Calculated properties

| crystal | symmetry | case | functional | volume [Å³/atom] | measured |
|---|---|---|---|---|---|
| Ir2WV | #65 | - | r2SCAN | 14.3 | - |
| In2AlGaSbAs3 | Cm | - | HSEsol+SOC | 26.3 | - |
| Mg2Cd3S3Se2 | R3m | -1.5% biaxial strain in the (0001) plane | HSE06 | 25.3 | - |
| PtSiS | #29 | - | OFR2 | 16.2 | - |
| CH4 | #217 | at a pressure of 1.5 GPa | vdW-DF-C09 | 7.0 | - |
| Cd4SeSPo2 | #82 | - | PBEsol | 31.4 | - |
| InHCl2 | #166 | - | r2SCAN | 32.5 | - |
| SnAuZr6 | #200 | - | HSE06 | 21.5 | - |
| MgAg2Cu | I4/mmm | +2.4% biaxial strain in the (110) plane | r2SCAN+SOC | 16.4 | - |
| TiCdAg2S2Te2 | #42 | - | PET-OMat-S (machine-learned potential) | 28.0 | - |
| PtIrGeSi | #31 | - | PET-OMat-S (machine-learned potential) | 15.6 | - |
| ScY2GaN4 | #8 | - | PET-OMAD-S (machine-learned potential) | 12.5 | - |
| ScIn2AlN4 | Cmmm | at 1.5 GPa | r2SCAN | 11.3 | - |
| InLa2Te | #123 | - | PBEsol | 33.2 | - |
| BeO | P42/mnm | - | HSE06 | 7.1 | volume 6.97 Å³/atom (diffraction) |
| 6H-SiC | - | - | HSE06 | 10.3 | volume 10.36 Å³/atom (6-layer polytype, diffraction) |